First-principles data

compound & symmetry & system & theory & remark & result & experiment \\
\hline
ZrNi5 & F-43m & Cu-on-Ni substitution (Cu_Ni) (16-fold site), 1 out of 20 & PBE & doubtful & D(E) averaged from about 0.4 eV below to about 0.4 eV above EF 0.947 states/eV per atom & - \\
TaWMo2S8 & P3m1 & - & GFN1-xTB (tight binding) & doubtful: it relaxed to a cell whose proportions differ from the given one's by over 8% & D(E) averaged from about 0.4 eV below to about 0.4 eV above EF 0.247 states/eV per atom; G_VRH 26.32 GPa; E_VRH 68.57 GPa; elastic stiffness coefficient c11 163.0 GPa; elastic stiffness coefficient c12 44.04 GPa; elastic stiffness coefficient c13 12.96 GPa & - \\
theta-CuGa2 & - & Al-on-Ga substitution (Al_Ga), 6.25% Al doping & PBEsol & - & D(E) averaged from about 0.4 eV below to about 0.4 eV above EF 0.258 states/eV per atom & - \\
nickel disilicide & Fm-3m & neutral vacancy on the Ni sublattice (V_Ni), 24-site supercell & SCAN & - & D(E) averaged from about 0.4 eV below to about 0.4 eV above EF 0.258 states/eV per atom & - \\
LiAuSn2 & P-3m1 & In-on-Li substitution (In_Li), 1 out of 9 & PBEsol & - & D(E) averaged from about 0.4 eV below to about 0.4 eV above EF 0.328 states/eV per atom & - \\
MgAu & R-3m & - & PBEsol & - & D(E) averaged from about 0.4 eV below to about 0.4 eV above EF 0.279 states/eV per atom & - \\
TaPbS2 & P6_3/mmc & Ga-on-Pb substitution (Ga_Pb), 25% Ga doping & AM05 & - & D(E) averaged from about 0.4 eV below to about 0.4 eV above EF 0.338 states/eV per atom & - \\
Hf6C5N & C2/m & - & PBEsol & - & D(E) averaged from about 0.4 eV below to about 0.4 eV above EF 0.147 states/eV per atom & - \\
Pt5Pd2NiSi8 & Pm & Ga-on-Si substitution (Ga_Si) (site 1 of 8), 12.5% Ga doping & PBE & - & D(E) averaged from about 0.4 eV below to about 0.4 eV above EF 0.253 states/eV per atom & - \\
manganese ditelluride & Pa-3 & - & LDA & - & D(E) averaged from about 0.4 eV below to about 0.4 eV above EF 0.913 states/eV per atom; spin polarisation in the vicinity of the Fermi level -81.93 %; maximum site-projected spin moment 1.093 μ_B & ordered moment 4.28 μB (for Mn, at 4 K) \\
SnSi3 & P-6m2 & Sb-on-Si substitution (Sb_Si) (next to 4 Si), 1 out of 24 & r²SCAN & - & D(E) averaged from about 0.4 eV below to about 0.4 eV above EF 0.124 states/eV per atom & - \\
Nb2SC MAX phase & P6_3/mmc & - & PBE & - & D(E) averaged from about 0.4 eV below to about 0.4 eV above EF 0.440 states/eV per atom & - \\
TaNb3N4 & P-6m2 & W-on-Ta substitution (W_Ta), 1 out of 4 & LDA & - & D(E) averaged from about 0.4 eV below to about 0.4 eV above EF 0.096 states/eV per atom & - \\
HfTiGa4 & I-4m2 & neutral vacancy on the Ti sublattice (V_Ti), 24-site supercell & r²SCAN+SOC & - & D(E) averaged from about 0.4 eV below to about 0.4 eV above EF 0.331 states/eV per atom & - \\
Be5Fe2Al4 & C2/m & - & vdW-DF-cx & - & D(E) averaged from about 0.4 eV below to about 0.4 eV above EF 0.381 states/eV per atom & - \\
LiBSTe & Pmm2 & neutral vacancy on the Li sublattice (V_Li), 32-site supercell & PBE & - & D(E) averaged from about 0.4 eV below to about 0.4 eV above EF 0.162 states/eV per atom & - \\
Pt3SSe3Te2 & P3m1 & neutral vacancy on the Pt sublattice (V_Pt) (next to 6 Se), 36-site supercell & PBE & - & D(E) averaged from about 0.4 eV below to about 0.4 eV above EF 0.376 states/eV per atom & - \\
W2Nb2C3 & I4/mmm & neutral O in an interstitial position (O_i), 35-site supercell & PBE & - & D(E) averaged from about 0.4 eV below to about 0.4 eV above EF 0.437 states/eV per atom & - \\
Ca2AsP5 & Cm & - & LDA & - & D(E) averaged from about 0.4 eV below to about 0.4 eV above EF 0.077 states/eV per atom & - \\
TaMoCo6 & P-6m2 & - & r²SCAN & - & D(E) averaged from about 0.4 eV below to about 0.4 eV above EF 0.851 states/eV per atom & - \\
Nb2WVO8 & Cmm2 & - & r²SCAN & not the ground state & D(E) averaged from about 0.4 eV below to about 0.4 eV above EF 0.250 states/eV per atom; spin polarisation in the vicinity of the Fermi level 27.25 %; maximum site-projected spin moment 1.481 μ_B & - \\
TiNiSi4 & R-3m & neutral Ti on the Si site (Ti_Si) (7-fold site), 24-site supercell & PBEsol & - & D(E) averaged from about 0.4 eV below to about 0.4 eV above EF 0.533 states/eV per atom & - \\
fcc indium metal & - & neutral O in an interstitial position (O_i), 27-site supercell & PBE & - & D(E) averaged from about 0.4 eV below to about 0.4 eV above EF 0.464 states/eV per atom & - \\
Al2InGaN2As2 & Cmm2 & - & PBE+D3(BJ) & - & D(E) averaged from about 0.4 eV below to about 0.4 eV above EF 0.232 states/eV per atom & - \\
Sn5PbCd2Se2Te6 & Fmmm & - & PBEsol & - & D(E) averaged from about 0.4 eV below to about 0.4 eV above EF 0.172 states/eV per atom; excess enthalpy over a mechanical mixture of Pmmm Pb3CdSeTe3 and Pmmm Sn3CdSeTe3 -1.774 meV atom⁻¹ & - \\
B82-Zr2Al & P6_3/mmc & neutral vacancy on the Zr sublattice (V_Zr) (11-fold site), 36-site supercell & PBE & - & D(E) averaged from about 0.4 eV below to about 0.4 eV above EF 0.967 states/eV per atom & - \\
SiSn & R3m & - & PBE & doubtful & D(E) averaged from about 0.4 eV below to about 0.4 eV above EF 0.111 states/eV per atom & - \\
cubic Laves phase ZrZn2 & - & neutral B in an interstitial position (B_i), 24-site supercell & r²SCAN & - & D(E) averaged from about 0.4 eV below to about 0.4 eV above EF 0.724 states/eV per atom & - \\
SrPd2As2 & P4/nmm & neutral vacancy on the Pd sublattice (V_Pd) (4-fold site), 30-site supercell & PBE & - & D(E) averaged from about 0.4 eV below to about 0.4 eV above EF 0.501 states/eV per atom & - \\
Hf3TiN4 & Pm-3m & Nb substituting for Ti, 1 in 4 & LAK & doubtful & D(E) averaged from about 0.4 eV below to about 0.4 eV above EF 0.346 states/eV per atom & - \\
TaWS2Se2 & P-6m2 & Bi-on-Ta substitution (Bi_Ta), 11.1% Bi doping & PBE+D3(BJ) & doubtful: the average over energy may be far from the value at the Fermi level itself, and can even change the other way & D(E) averaged from about 0.4 eV below to about 0.4 eV above EF 0.317 states/eV per atom & - \\
LaRuSi & P4/nmm & - & PBEsol & - & D(E) averaged from about 0.4 eV below to about 0.4 eV above EF 0.679 states/eV per atom & - \\